Computed values

formula  symmetry  theory  formation energy per atom [eV per atom]  experiment
Ba24AuZr5O36  P1  r2SCAN0  -2.93  -
ZrNb2C3  C2/m  DFT (r2SCAN)  -0.77  -
clinopyroxene magnesium metagermanate  C2/c  hybrid DFT (HSE06)  -2.22  MgGeO3 (phase not stated): formation enthalpy -1208.3 kJ/mol (298 K)
tantalum(II) oxide  P-62m  DFT (r2SCAN)  -1.58  -
BaCd2Te3  Pmn21  r2SCAN+rVV10  -0.96  -
NdAlF6  R-3  DFT (r2SCAN)  -4.08  -
Na2Sn3O7  P-1  r2SCAN+rVV10  -1.89  -
VFe7RuPd  P4mm  DFT (r2SCAN)  -0.05  -
MgNiSi  P4/nmm  DFT (r2SCAN)  -0.39  -
CsNaUS3  Cmcm  r2SCAN+rVV10  -1.60  -
Zr4Fe6AlSi  P-3m1  DFT (r2SCAN)  -0.38  -
FePd3  P-3m1  DFT (r2SCAN)  -0.11  FePd3 (Pm-3m): formation enthalpy -63.99 kJ/mol (high-temperature direct synthesis calorimetry)
Mg2OsBr6  R-3  r2SCAN+rVV10  -1.05  -
BaCuO2  Cmcm  r2SCAN+U  -1.91  -
Al4BiSb3  I-42m  r2SCAN+rVV10  -0.17  -
TaZnCN  P3m1  DFT (r2SCAN)  -0.36  -
Zr2TaWC4  R-3m  DFT (r2SCAN)  -0.68  -
Ni6RuZn  P-6m2  DFT (r2SCAN)  0.00  -
Li3Ga3N4  R3m  DFT (r2SCAN)  -0.60  -
MgIr3Ge2  Pnma  DFT (r2SCAN)  -0.32  -
GdAg18Rh5F36  P-1  DFT (r2SCAN)  -1.62  -
Ni7V16O48  P-1  r2SCAN+U  -2.05  -
Y2Te2Se  R-3m  DFT (r2SCAN)  -1.76  -
EuMg8Hg23Te32  P-42m  r2SCAN+rVV10  -0.40  -
MoPO4  Cmcm  DFT (r2SCAN)  -2.14  -
Mg6SbAsN2  Fm-3m  r2SCAN+rVV10  -0.84  -
TiS3  P21/m  r2SCAN+rVV10  -1.17  -
Sr3GeTe  Pnma  r2SCAN+rVV10  -1.07  -
Li3Zn4AsS8  P-4  DFT (r2SCAN)  -0.91  -
Sb2AsSe2  C2/m  r2SCAN+D4  -0.20  -
diantimony tritelluride  P-3c1  r2SCAN+rVV10  -0.12  Sb2Te3 (rhombohedral, R-3m): formation enthalpy -56.5 kJ/mol (298 K)
silicon sesquitelluride  P-31m  rev-vdW-DF2  0.02  Si2Te3 (P-31c): formation enthalpy -18.6 kcal/mol (298 K)